Computed values

At the PBEsol level, GaB3As4 [P-3m1] (remark: without LO-TO splitting) shows an ω<sub>max</sub>(Γ) of 784 1/cm.
According to HSE06, AgIn2Au [I4mm] has a theoretical band gap of 0.0 eV.
At the PBEsol level, CaPd5 [P6/mmm] (remark: without LO-TO splitting) shows an ω<sub>max</sub>(Γ) of 280 1/cm.
According to HSE06, the Nb-Pt-Ag compound NbPtAg<sub>4</sub> [F-43m, No. 216] (with the lattice vectors of NbPtCu<sub>4</sub>) has a softest optical mode frequency at q = 0 (negative if unstable) of -73.53 1/cm.
At the HSE06 level, Cs<sub>6</sub>Au<sub>2</sub>I<sub>3</sub>Br [C2, No. 5] shows a theoretical band gap of 3.8 eV.
According to HSE06, OsNi5 [Cmmm] has an atomic volume of 11 Å3/atom.
According to r2SCAN, Al2NP [P3m1] (-1% biaxial strain in the (0001) plane) has an a-axis length of 3.446 Å, a c-axis lattice parameter of 11.47 Å, a density of 2.784 g/cm³, a mean nearest-neighbour distance of 2.035 Å, a shortest Al–neighbor distance in the first coordination shell of 1.870 Å and a distance from Al to its farthest first-shell neighbor of 2.351 Å.
Experimentally, unstrained Cu3AsS4 (Pmn21) has a volume of 18.37 Å³/atom (diffraction). According to OFR2, Cu<sub>3</sub>AsS<sub>4</sub> [P-43m, No. 215] (+1% uniaxial strain parallel to [110]) has an atomic volume of 18 Å3/atom.
At the PET-OMat-S (machine-learned potential) level, Y2ScMg [P4mm] shows a C<sub>44</sub> of 34.98 GPa, a ν<sub>H</sub> of 0.288, a longitudinal sound velocity v<sub>l</sub> (polycrystalline) of 4.216 km/s, a polycrystalline shear wave velocity of 2.301 km/s and a Debye temperature from elastic constants of 251.4 K.
According to r2SCAN, ZnGeO<sub>3</sub> [C2/m, No. 12] has a mean bond length between the Ge site and its 6 nearest neighbours of 1.928 Å.
According to HSE06, cobalt bismuth oxide (CoBi<sub>2</sub>O<sub>6</sub>) [P-31m, No. 162] (remark: doubtful) has a theoretical band gap of 1.0 eV.
At the r2SCAN level, the Pt-Cu-Ga compound Pt<sub>2</sub>CuGa [Cmmm, No. 65] shows a theoretical band gap of 0.0 eV.
At the MACE-MPA-0 (machine-learned potential) level, the Ta-Pt compound TaPt [Pmma, No. 51] (+2% uniaxial strain parallel to [001]) shows an atomic volume of 17 Å3/atom.
At the AM05 level, the Au-Sn compound AuSn [Cmcm, No. 63] shows a mean density of states in a window of roughly ±0.2 eV centred on E<sub>F</sub> of 0.445 states/eV per atom and an average Fermi velocity of 10.43 10⁵ m/s.
According to AM05, KNaMg<sub>2</sub>Si<sub>4</sub>O<sub>10</sub>F<sub>2</sub> [C2/m, No. 12] (-4.5% strain along the [100] axis, no transverse cell relaxation) has a theoretical E<sub>g</sub> (direct) of 5.637 eV.
According to MACE-MPA-0 (machine-learned potential), zirconium platinum germanide (ZrPtGe<sub>2</sub>) [P4/nmm, No. 129] has a bulk modulus K of 137 GPa.
At the LDA level, NaSr<sub>2</sub>NSe [P4/mmm, No. 123] shows a theoretical band gap of 0.0 eV.
At the MACE-MPA-0 (machine-learned potential) level, yttrium indium oxide (YInO<sub>3</sub>) [Pna2<sub>1</sub>, No. 33] shows a bulk modulus K of 139 GPa.
At the PET-MAD-S 1.6 (machine-learned potential) level, Rb<sub>2</sub>AlGaSiGe [Cm, No. 8] shows a ΔH<sub>f</sub> of -0.2 eV atom⁻¹.
Experimentally, unstrained AlPS4 (P222) has a volume of 23.99 Å³/atom (diffraction). At the r²SCAN+D4 level, AlPS<sub>4</sub> [I-4, No. 82] (-1% isotropic strain within the (001) plane) shows an atomic volume of 22 Å3/atom.
According to AM05, SrCaO4 [C2] has an atomic volume of 14 Å3/atom.
At the r2SCAN level, the Rh-Cd compound Rh<sub>5</sub>Cd [P4/mmm, No. 123] (+2.4% uniaxial strain parallel to [110]) shows a mean density of states in a window of roughly ±0.2 eV centred on E<sub>F</sub> of 1.300 states/eV per atom, a strain energy E<sub>s</sub> of 6.421 meV per atom and a uniaxial stress σ (positive in tension) of 5.731 GPa.
At the vdW-DF3-opt1 level, the Hf-Nb compound HfNb<sub>2</sub> [P-6m2, No. 187] shows an atomic volume of 19 Å3/atom.
According to rigid-ion Morse (force field), Ca3Ni2O5 [Immm] (remark: doubtful: it relaxed to a cell whose proportions differ from the given one's by over 8%) has a softest optical mode frequency at q = 0 (negative if unstable) of -128.3 1/cm.
According to r2SCAN, indium gallium phosphide (InGa<sub>2</sub>P<sub>3</sub>) [Cmc2<sub>1</sub>, No. 36] (+2.4% biaxial strain parallel to (100), zero out-of-plane strain) (remark: without LO-TO splitting) has an ω<sub>max</sub>(Γ) of 358 1/cm.
According to SCAN, ordered Ba<sub>0.5</sub>Ca<sub>0.5</sub>Te [R3m, No. 160] has a theoretical band gap of 1.9 eV.
At the r2SCAN level, YAgSSe [Cmm2, No. 35] (remark: without LO-TO splitting) shows an ω<sub>max</sub>(Γ) of 296 1/cm.
In experiments on ZnAs2 (P21/c), the formation enthalpy is -7.6 kcal/mol (298 K). According to HSE06, zinc arsenide (ZnAs<sub>2</sub>) [I4<sub>1</sub>22, No. 98] (remark: doubtful: it includes the strain energy of another functional's geometry) has a ΔH<sub>f</sub> of -0.2 eV atom⁻¹.
According to MS-PBEl, the V-In compound V<sub>3</sub>In [Pm-3n, No. 223] has a mean density of states in a window of roughly ±0.2 eV centred on E<sub>F</sub> of 1.276 states/eV per atom, a spin polarization near E<sub>F</sub> of -55.55 % and a highest spin moment of any atom of 0.515 μB.
According to PET-OMAD-S (machine-learned potential), Cd3Pt4In [I4/mmm] has a C<sub>44</sub> of 63.15 GPa, a ν<sub>H</sub> of 0.351, a longitudinal sound velocity v<sub>l</sub> (polycrystalline) of 3.845 km/s, a polycrystalline shear wave velocity of 1.843 km/s and a Debye temperature from elastic constants of 241.0 K.
At the r2SCAN level, NaMg2AlS4 [I-42m] (-1.2% biaxial strain in the (100) plane) shows a static dielectric constant κ of 6.
At the r2SCAN level, scandium lead tin oxide (Sc<sub>2</sub>PbSnO<sub>6</sub>) [R3, No. 146] shows a theoretical E<sub>g</sub> (direct) of 2.830 eV.